Simulation summary

## MgBi2HfO6 (#146), sheared by +1.5% between the [11-20] and [0001] axes
hybrid DFT (HSE06) results
remark: doubtful: the k-points may have missed a band edge, or a crossing of bands
computed VBM–CBM gap: 4.38 eV

## TaRhIrAl (#47)
HSEsol results
cell volume per atom: 14.6 Å³/atom

## HgBe3S2Se2 (#25), (001) biaxial strain, ε = -1.6%
SCAN+rVV10 results
cell volume per atom: 17.7 Å³/atom

## CsHBrI (#6)
MVS results
computed VBM–CBM gap: 5.30 eV

## NbCoSi (#216)
DFT (LDA) results
me*: 0.21 mₑ

## Ba6SrCa2Zn3 (#35)
PET-OMAD-S (machine-learned potential) results
cell volume per atom: 40.5 Å³/atom

## WCu2 (#191), constrained to the TiCu2 lattice
hybrid DFT (HSE06) results
computed VBM–CBM gap: 0.00 eV

## CaNi2AgZn2 (#164)
AM05 results
cell volume per atom: 16.2 Å³/atom

## Mo2IrNi (I4/mmm)
DFT (r2SCAN) results
enthalpy of formation: -0.12 eV atom⁻¹

## YZn2 (#74)
DFT (r2SCAN) results
enthalpy of formation: -0.46 eV atom⁻¹
expt.: formation enthalpy = -143.8 kJ/mol (powder, 298 K, zinc vapour pressure by dew point)

## BaSrZn2In2 (#164)
SG4 results
cell volume per atom: 28.0 Å³/atom

## MgCdSeS (#1)
rev-vdW-DF2 results
remark: doubtful
hole effective mass (harmonic mean over directions): 0.500 mₑ

## CaLaAuCu (#38)
DFT (PBEsol) results
computed VBM–CBM gap: 0.00 eV

## NbRuIr (#194)
DFT (r2SCAN) results
e-ph resistivity at 300 K (I ∥ ab): 29.37 μΩ·cm
phonon-limited resistivity along the c axis at 300 K: 22.60 μΩ·cm
total EPC strength λ: 0.463
average distance an electron travels between collisions at 300 K: 7.086 nm

## Cd2ICl3 (#8)
PET-OMat-S (machine-learned potential) results
remark: doubtful: it includes the strain energy of another functional's geometry
enthalpy of formation: -1.11 eV atom⁻¹

## TiGaSi (Cmcm), at 3 GPa
DFT (r2SCAN) results
longest Ga bond length in the first coordination shell: 3.127 Å
volumetric change: -2.287 %

## Ba2HfSe4 (I4/mmm), +0.5% biaxial strain in the (001) plane
hybrid DFT (HSE06) results
remark: without LO-TO splitting
maximum zone-center phonon frequency (no LO-TO splitting): 225 cm-1

## PbSi3CGe3 (#25)
DFT (LDA) results
cell volume per atom: 19.8 Å³/atom

## BaIn2Ga2 (#139)
DFT (PBEsol) results
enthalpy of formation: -0.44 eV atom⁻¹

## Mo2Ga2C (#194)
hybrid DFT (HSE06) results
DOS within ~0.2 eV of EF: 0.282 states/eV per atom

## HfNb3Zn4 (#139)
MACE-MPA-0 (machine-learned potential) results
arithmetic mean of the Voigt and Reuss shear moduli: 58.44 GPa
Young's modulus (Voigt–Reuss–Hill average): 154.4 GPa
elastic constant C11: 221.8 GPa
elastic constant C12: 105.1 GPa
elastic constant C13: 121.6 GPa
elastic constant C33: 166.3 GPa

## PdNi2Ga (#123)
hybrid DFT (HSE06) results
remark: doubtful: it relaxed to a cell whose proportions differ from the given one's by over 8%
cell volume per atom: 12.9 Å³/atom

## Sc4Mo4Sn3Ge (I4mm), on the lattice of Sc4Nb4Sn3Ge
r2SCAN+SOC results
computed VBM–CBM gap: 0.00 eV

## CaMgAu2Ga (I-4m2)
r2SCAN+SOC results
remark: doubtful: it includes the strain energy of another functional's geometry
enthalpy of formation: -0.66 eV atom⁻¹

## lutetium tantalate (#13), +2.4% [010] uniaxial strain
hybrid DFT (HSE06) results
remark: without LO-TO splitting
maximum zone-center phonon frequency (no LO-TO splitting): 828 cm-1

## AlBNP (#25)
r2SCAN+D4 results
cell volume per atom: 11.0 Å³/atom

## CsAuICl (#8)
DFT (PBEsol) results
hole effective mass (harmonic mean over directions): 1.527 mₑ

## ScGaS3 (P21/m)
r2SCAN+D3(BJ) results
computed VBM–CBM gap: 2.11 eV

## BiSbOS2 (#129), +3% biaxial (001) strain at constant perpendicular cell length
HISS+SOC results
computed VBM–CBM gap: 0.69 eV

## Mg6Ga2N (#225)
DFT (PBEsol) results
DOS within ~0.4 eV of EF: 0.394 states/eV per atom
maximum phonon frequency at Γ (simulation cell): 481.2 cm-1

## Pb3HgSnS5 (R3m)
SCAN results
remark: doubtful: it includes the strain energy of another functional's geometry
enthalpy of formation: -0.45 eV atom⁻¹

## ScSn2TaO6 (#38)
TASK results
remark: doubtful
me*: 1.29 mₑ